Simulation summary

PbGePo2 [R3m] by HSE06 hybrid DFT -> theoretical smallest valence-to-conduction band separation at the same k-point 0.73 eV
RbScBr3 [No. 194] by r²SCAN+rVV10 -> cell volume per atom 30.9 A^3/atom
Cs2LaIO6 [No. 225] by r²SCAN+rVV10 -> magnetic moment 0.00 μ_B/atom
CsCrF3 [C2/c] by r²SCAN+U -> calculated density 4.10 g/cm^3, formation energy with respect to competing phases 92 meV per atom
Zr2Ir2Si [No. 12] by DFT (PBE) -> theoretical band gap Eg 0.00 eV
Mg2ZrI6 [P3m1] by r²SCAN+rVV10 (remark: the crystal is unstable) -> energy required to release solid I 1.40 eV/atom
FeGaO3 [P63/mmc] by r²SCAN+U -> magnetic moment 0.00 μ_B/atom [experiment: FeGaO3 (orthorhombic Pc2_1n, Pna21): saturation moment per atom 0.09 μB (ceramic, 5 K, vibrating sample magnetometry)]
Ru2Br5Cl13 [No. 1] by r²SCAN+rVV10 -> theoretical smallest valence-to-conduction band separation at the same k-point 0.81 eV
LaIr4Sn12 [No. 204] by r2SCAN meta-GGA -> magnetic moment 0.00 μ_B/atom
NiZnGe [No. 127] by r2SCAN meta-GGA -> magnetic moment 0.00 μ_B/atom
NaP (sodium monophosphide) [No. 19] by r2SCAN meta-GGA -> magnetic moment 0.00 μ_B/atom
Cr4O5(OH)3 [No. 8] by r²SCAN+U -> calculated density 4.59 g/cm^3, density of states at the Fermi energy 0.038 per eV per atom
LuPdB [No. 194] by r2SCAN meta-GGA -> cell volume per atom 15.8 A^3/atom
In(OH)2F·H2O [No. 7] by r²SCAN+rVV10 -> cell volume per atom 8.4 A^3/atom
Na5Ti3O8 [No. 22] by HSE06 hybrid DFT -> theoretical smallest valence-to-conduction band separation at the same k-point 0.72 eV
V2Co5Si3 [No. 87] by r2SCAN meta-GGA -> calculated density 7.24 g/cm^3, formation energy with respect to competing phases 17 meV per atom, cohesive energy 5.15 eV/atom, density of states at the Fermi energy 0.47 per eV per atom
KAuI2 (potassium diiodoaurate) [No. 121] by r²SCAN+rVV10 -> shear modulus 4 GPa, Young modulus 11 GPa
MnNiP [Pnma] by r²SCAN+rVV10 -> cell volume per atom 11.8 A^3/atom
Mo3Sb7 [Im-3m] by r²SCAN+D4 -> calculated density 8.59 g/cm^3, formation energy with respect to competing phases -6 meV per atom, density of states at the Fermi energy 0.89 per eV per atom
Lu(OH)2Cl [No. 11] by r²SCAN+rVV10 -> cell volume per atom 11.3 A^3/atom [experiment: volume 11.46 Å³/atom (140 K, diffraction)]
CuCo2O4 [R3m] by r2SCAN meta-GGA -> cell volume per atom 9.4 A^3/atom
Ba3InO4Cl [No. 215] by r2SCAN meta-GGA -> magnetic moment 0.00 μ_B/atom
Co3(BO3)2 [R3c] by r2SCAN meta-GGA -> magnetic moment 0.00 μ_B/atom
rocksalt cadmium telluride by DFT (PBE) -> calculated density 6.94 g/cm^3, formation energy with respect to competing phases 180 meV per atom, cohesive energy 1.86 eV/atom, density of states at the Fermi energy 0.557 per eV per atom [experiment: CdTe (F-43m): density 5.86 g/cm³ (300 K), cohesive energy 99 kcal/mol]
BiAlF6 [No. 148] by r2SCAN meta-GGA -> cell volume per atom 13.8 A^3/atom
NiCrSe2 [No. 160] by r2SCAN meta-GGA -> theoretical band gap Eg 0.00 eV
MnC2O5 [No. 5] by DFT (PBE) -> maximum local magnetic moment 3.98 μB, magnetization 0.00 T, min(E_non-FM) − EFM -10 meV per magnetic atom
Hg2BrCl [I4mm] by r²SCAN+D4 -> cell volume per atom 29.2 A^3/atom
LiScAgSi2 [No. 119] by r2SCAN meta-GGA -> cell volume per atom 16.4 A^3/atom
VCrB3 [No. 63] by DFT (PBE) -> calculated density 5.59 g/cm^3, cohesive energy 6.31 eV/atom, density of states at the Fermi energy 0.53 per eV per atom
K5Na3S4 [Pm] by HSEsol -> enthalpy of formation -1.17 eV/atom
CuNbO3 [No. 12] by HSE06 hybrid DFT -> magnetic moment 0.00 μ_B/atom